Computed values

[r2SCAN] hexagonal VPd₃ (P6₃/mmc): volume = 14.5 Å³ per atom [expt.: VPd3 (I4/mmm): volume 14.34 Å³/atom (diffraction)]
[PBEsol] monoclinic LiAuH₂S₂ (Pm): volume = 15.4 Å³ per atom
[vdW-DF-C09] tetragonal LaZnAl₂Ga (I4mm): volume = 19.7 Å³ per atom
[r²SCAN+D3(BJ)] monoclinic C₁₈H₁₂N₂O₂ (C2), 2 GPa: volume = 8.7 Å³ per atom